First-principles data

Crystal	Symmetry	Case	Method	Result	experiment
RhScTe	F$\bar{4}$3m, #216	-	HSE06 hybrid DFT	calculated direct gap E$_{g}$^dir 1.07 eV	-
BaCdSrTe$_{3}$	Pnma, #62	-	r²SCAN+rVV10	formation energy per atom -1.52 eV/atom	-
Pt/Pd(111) at 250 °C and 100 Pa	-	-	PBE	min. ΔE$_{ex}$ with the 2nd layer 0.01 eV; barrier height for OH + H 0.26 eV; log10(time to clean [s]) -2.27	-
hcp yttrium	-	spin polarisation off	r2SCAN meta-GGA	ρ$_{calc}$ 4.41 g/cm³; cohesive energy 4.08 eV/atom; total density of states (TDOS) at E$_{F}$ 1.82 per eV per atom	Y (P63/mmc): cohesive energy 423 kJ/mol (enthalpy of atomization); Y (hcp, P63/mmc): density 4.48 g/cm³ (293 K)
BaIn$_{5}$Y$_{4}$	P4/mmm, #123	-	DFT (PBE)	magnetic moment 0.00 μ_B/atom	-
GaHf$_{11}$N$_{12}$	P$\bar{6}$m2, #187	compare: mixture	DFT (PBEsol)	volume calculated with the PBEsol functional 11.79 Å³ per atom; PBEsol formation enthalpy ΔH$_{f}$ at 0 K -1.735 eV/atom	-
LaNaPo$_{2}$	Fd$\bar{3}$m, #227	-	r²SCAN+rVV10	atomic volume 36.4 Å³ per atom	-
GdSBr	R-3m	-	r²SCAN+rVV10	formation energy per atom -2.22 eV/atom	-
Tl2Sn2S3	C2/c	-	HSE06 hybrid DFT	calculated band-gap energy 1.08 eV	-
NiPdGe2	Pmn21	-	r2SCAN meta-GGA	calculated band-gap energy 0.00 eV	-
La2GeI2	R-3m	-	HSE06 hybrid DFT	calculated direct gap E$_{g}$^dir 0.72 eV	-
vanadium arsenide	Cmcm, #63	-	r2SCAN meta-GGA	atomic volume 16.4 Å³ per atom	-
AlCsS$_{2}$	C2/c, #15	-	r²SCAN+rVV10	atomic volume 30.0 Å³ per atom	-
hydrogen in tungsten with a vacancy concentration of 5 ppm at 475 °C	-	-	PBE with harmonic transition-state theory and trapping	log10 D$_{eff}$ (D$_{eff}$ in m²/s) -11.98	-
gadolinium metaborate	C2/c, #15	U: 5, valence: 3	r²SCAN+U, with Gd³⁺ and U = 5 eV	highest filled 4f level in r2SCAN+U -5.0 eV; energy position of the first unoccupied 4f state from r²SCAN+U 6.7 eV	-
AsCoFe$_{2}$Te$_{5}$	P$\bar{1}$, #2	-	r²SCAN+rVV10	magnetic moment 0.11 μ_B/atom	-
Be2GeSe4	I-4	-	r²SCAN+rVV10	ρ$_{calc}$ 4.74 g/cm³; cohesive energy 3.87 eV/atom	-
B$_{2}$Ir$_{3}$La	P6/mmm, #191	-	r²SCAN+rVV10	ρ$_{calc}$ 14.82 g/cm³; energy relative to competing phases 24 meV/atom; cohesive energy 7.31 eV/atom; total density of states (TDOS) at E$_{F}$ 0.31 per eV per atom	-
Pt$_{6}$Y$_{3}$Zr$_{7}$	Amm2, #38	-	r2SCAN meta-GGA	ρ$_{calc}$ 10.31 g/cm³; cohesive energy 6.34 eV/atom; total density of states (TDOS) at E$_{F}$ 1.036 per eV per atom	-
ScMg2	P-3m1	-	r2SCAN meta-GGA	formation energy per atom 0.00 eV/atom	-
delafossite copper scandium oxide	R$\bar{3}$m, #166	-	HSE06 hybrid DFT	calculated band-gap energy 3.60 eV	optical gap 3.88 eV (3-layer polytype, powder, UV-vis absorption spectra)
Li4Ca3Si2N6	C2/m	-	r2SCAN meta-GGA	ρ$_{calc}$ 2.86 g/cm³; energy relative to competing phases 8 meV/atom; cohesive energy 4.53 eV/atom	-
BaCd$_{2}$P$_{2}$	P$\bar{3}$m1, #164	-	r²SCAN+rVV10	atomic volume 25.3 Å³ per atom	-
AgCu$_{4}$Tm	F$\bar{4}$3m, #216	-	r2SCAN meta-GGA	ρ$_{calc}$ 10.16 g/cm³; energy relative to competing phases -45 meV/atom; total density of states (TDOS) at E$_{F}$ 0.57 per eV per atom	-